Simulation summary

formula & space group & case & method & remark & result & expt. \\
\hline
Ba₃SrBiSb & Pmmm, #47 & 2/2 superlattice & DFT (PBE) & - & mean Sb–neighbor distance (9 nearest neighbors) 3.705 Å & - \\
NaAgAuAs & Amm2, #38 & 1/1 superlattice & DFT (PBE) & - & N(E) within ~0.4 eV of EF 0.136 states/eV per atom & - \\
PdPtSi₂ & Pmn2₁, #31 & 2/2 superlattice & DFT (PBEsol) & - & calculated density 10.08 g/cc; average nearest-neighbor distance 2.425 Å; a-axis lattice constant 3.549 Å; lattice constant b 11.13 Å; cell parameter along the c axis 5.966 Å; mean Pt–neighbor distance (10 nearest neighbors) 2.662 Å & - \\
CoPtNi & Imm2 & - & LDA (VWN) & doubtful: the average over energy may be far from the value at the Fermi level itself, and can even change the other way & N(E) within ~0.4 eV of EF 1.197 states/eV per atom & - \\
ZrSnSi4C2Ge4 & Pmm2 & 2 + 2 superlattice & TPSS & - & calculated electronic band gap 0.00 eV & - \\
BaCaNb2O6 & Amm2 & - & MACE-MPA-0 (machine-learned potential) & - & average volume per atom 13.8 Å³ per atom & - \\
FeCoPt4Ni2 & Pmmm & 1 + 1 superlattice & DFT-LDA & - & calculated electronic band gap 0.00 eV & - \\
ScInAlGaO6 & R3 & 1 + 1 superlattice & DFT (PBEsol) & - & average electron effective mass 0.33 m_0 & - \\
ordered In₀.₅Ga₀.₅Sb₀.₇₅P₀.₂₅ & Cmm2, #35 & 1/1 superlattice & PET-OMAD-S (machine-learned potential) & - & shear modulus (VRH average) 22.73 GPa; E_Hill 59.15 GPa; maximum zone-centre phonon frequency ω_max of the modelled cell 290.0 cm-1; isotropic Poisson ratio (VRH) 0.301; HV (empirical estimate) 3.432 GPa; polycrystalline longitudinal sound velocity 3.824 km s⁻¹ & - \\
TiS & Cmcm & - & DFT (PBEsol) & - & average volume per atom 14.3 Å³ per atom & TiS (R-3m): volume 14.86 Å³/atom (diffraction) \\
ordered KSn₀.₅Ge₀.₅Sb & P3m1, #156 & 1/1 superlattice & DFT-LDA & - & shear modulus (VRH average) 16.31 GPa; E_Hill 41.03 GPa; maximum zone-centre phonon frequency ω_max of the modelled cell 206.0 cm-1; isotropic Poisson ratio (VRH) 0.258; polycrystalline longitudinal sound velocity 3.377 km s⁻¹; vt (polycrystal) 1.929 km s⁻¹ & - \\
ordered W₀.₅Mo₀.₅PSb₀.₅As₀.₅ & Pm, #6 & 2/2 superlattice & MACE-MPA-0 (machine-learned potential) & - & E_f -0.13 eV atom⁻¹ & - \\
NbOS & - & isolated sheet, 2L, θ = 180°, O-over-hollow registry & DFT-LDA & - & calculated electronic band gap 0.00 eV & - \\
MoTe2 & - & sheet, two layers, turned 180°, Te over a hollow & DFT-LDA & - & ionization potential 5.16 eV & - \\
tausonite (SrTiO₃) & - & - & DFT (r2SCAN) & - & average electron effective mass 0.60 m_0 & electron mass 1.5 mₑ (a cyclotron mass, at a low temperature, by quantum oscillations, on electron-doped single crystals) \\
GeC & - & isolated sheet, two stacked monolayers, same orientation, carbon over hollow sites & hybrid DFT (HSE06) & doubtful & EA 2.94 eV & - \\
CoBr₂ & - & isolated sheet & HSEsol & - & net magnetization 1.00 μ_B/atom & - \\
Cu₃Se₂ & P4mm, #99 & - & DFT (PBEsol) & - & E_f -0.11 eV atom⁻¹ & Cu3Se2 (P-421m): formation enthalpy -96.8 kJ/mol (298.15 K, mean of direct synthesis calorimetry and electrochemical cell results) \\
TaS2 & - & sheet, two layers, parallel, S over a hollow & DFT (r2SCAN) & - & electron work function 6.07 eV & - \\
ordered In₀.₅Al₀.₅Sb₀.₅As₀.₅ & P3m1, #156 & 2/2 superlattice & DFT (PBEsol) & - & average volume per atom 28.6 Å³ per atom & - \\
zinc-blende InSb & - & - & optB86b-vdW & doubtful & shear modulus (VRH average) 18.53 GPa; E_Hill 48.10 GPa; second-order elastic constant C11 55.95 GPa; second-order elastic constant C12 31.49 GPa; second-order elastic constant C44 24.49 GPa; isotropic Poisson ratio (VRH) 0.298 & shear modulus 23 GPa (isotropic average), Young's modulus 61.9 GPa (zincblende, isotropic polycrystal average), C11 66.08 GPa (zinc blende, 300 K), C12 36.45 GPa (300 K, ultrasound), C44 30.2 GPa (cubic, single crystal, 298 K), Poisson's ratio 0.298 (isotropic average of measured elastic constants) \\
PbTl2GeTe2 & - & sheet, two layers, turned 180°, Te over Pb & PBE+D3(BJ) & - & N(E) within ~0.2 eV of EF 0.099 states/eV per atom; interlayer binding energy of the bilayer 0.384 J m⁻² & - \\
TiSeS & P3̄m1, #164 & 4/4 superlattice & r2SCAN+D3(BJ) & - & calculated density 4.317 g/cc; average nearest-neighbor distance 2.481 Å; a-axis lattice constant 3.467 Å; cell parameter along the c axis 23.48 Å; mean Se–neighbor distance (3 nearest neighbors) 2.531 Å; mean S–neighbor distance (3 nearest neighbors) 2.432 Å & - \\
ordered In₀.₅Ga₀.₅S & - & isolated sheet, double layer, interlayer rotation 180°, S–S eclipsed across the interface & BLYP+D3 & doubtful & ionization potential 6.06 eV & - \\